DFT results

A15 V$_3$Sb in Pm$\bar{3}$n was studied in MACE-MPA-0 (machine-learned potential), where its average volume per atom equals 15.1 Å^3/atom. In the lab, V3Sb (Pm-3n) shows a volume of 14.71 Å³/atom (diffraction).

Within WC, tungsten disilicide in P6/mmm is found to have an average volume per atom of 14.0 Å^3/atom. When WSi2 (I4/mmm) is measured, the volume is 13.48 Å³/atom (diffraction).

Within PET-MAD-S 1.6 (machine-learned potential), RuNiAl2 in Cmmm (+2% uniaxial strain along [100]) is found to have an average volume per atom of 12.7 Å^3/atom.

Within PBEsol, SnZrSr$_2$O$_6$ in P4/mmm (pressurized to 2.5 GPa) is found to have an average volume per atom of 13.6 Å^3/atom.

Within GFN1-xTB (tight binding), tungsten trisulfide in Pm$\bar{3}$m is found to have an average volume per atom of 25.4 Å^3/atom.

Within MACE-MPA-0+D3(BJ) (machine-learned potential), MoW$_3$Se$_4$Te$_4$ in Cm (+0.8% biaxial strain parallel to (100)) is found to have an average volume per atom of 22.8 Å^3/atom.

Within PET-OMat-S (machine-learned potential), Si8C3Ge5 in Cm (+1.2% biaxial strain in the (001) plane) is found to have an average volume per atom of 17.3 Å^3/atom.

γ-Cu3Sn in Fm-3m was studied in PW91, where its average volume per atom equals 14.7 Å^3/atom. In experiments on Cu3Sn (Cmcm), the volume is 14.29 Å³/atom (293 K, diffraction).

4H-SiC in P63mc (-0.8% biaxial strain in the (0001) plane) was studied in GFN1-xTB (tight binding), where its average volume per atom equals 11.1 Å^3/atom. As measured, unstrained SiC (R3m) has a volume of 10.35 Å³/atom (diffraction).

Within PBEsol, Cs$_2$N$_2$O$_3$S$_3$ in Pm is found to have an average volume per atom of 23.7 Å^3/atom.

Nb$_2$TaSe$_6$ in C2/m (+3% biaxial strain parallel to (001)) was studied in PBE+D3(BJ), where its average volume per atom equals 21.8 Å^3/atom.

NiMo$_3$Ti$_2$ in P3m1 (pressurized to 2.5 GPa) was studied in PBEsol, where its average volume per atom equals 14.7 Å^3/atom.

SnAuIn$_3$ in Cm was studied in PBEsol, where its average volume per atom equals 24.0 Å^3/atom.

2H-tungsten diselenide (+0.8% biaxial strain parallel to (0001)) was studied in PBE+D3(BJ), where its average volume per atom equals 20.1 Å^3/atom. As measured, unstrained WSe2 (P63/mmc) has a volume of 20.15 Å³/atom (diffraction).

Within r²SCAN, rock-salt scandium antimonide is found to have an average volume per atom of 25.5 Å^3/atom. Experiment gives ScSb (Fm-3m) a volume of 25.05 Å³/atom (diffraction).

Within PBEsol, Ni2Si in P-62m (at 5 GPa) is found to have an average volume per atom of 10.4 Å^3/atom. Experimentally, Ni2Si (P63/mmc) at ambient pressure has a volume of 10.51 Å³/atom (diffraction).

Within PBEsol, Ga$_2$MgGeN$_4$ in I$\bar{4}$ (+1.5% biaxial strain parallel to (001)) is found to have an average volume per atom of 11.7 Å^3/atom.

AlB$_7$N$_6$P$_2$ in Pm (pressurized to 0.5 GPa) was studied in GFN1-xTB (tight binding), where its average volume per atom equals 11.1 Å^3/atom.

galena (PbS) in Fm-3m (+1.2% uniaxial strain along [111]) was studied in PBE, where its average volume per atom equals 27.2 Å^3/atom. Experiment gives unstrained PbS (Fm-3m) a volume of 26.06 Å³/atom (250 K, diffraction).

Within WC, cubic lanthanum titanium trioxide (+1.2% biaxial strain parallel to (001)) is found to have an average volume per atom of 12.2 Å^3/atom. In the lab, unstrained LaTiO3 (Pm-3m) shows a volume of 12.05 Å³/atom (diffraction).

CuPd$_2$Sb in P$\bar{6}$m2 was studied in PET-MAD-S 1.6 (machine-learned potential), where its average volume per atom equals 18.1 Å^3/atom.

Hf2Zr3N5 in C2/m was studied in PBEsol, where its average volume per atom equals 11.6 Å^3/atom.

AuNaC$_2$N$_2$ in R$\bar{3}$ was studied in SevenNet-l3i5 (machine-learned potential), where its average volume per atom equals 18.3 Å^3/atom.

MoAs in P63/mmc was studied in PBE, where its average volume per atom equals 16.4 Å^3/atom.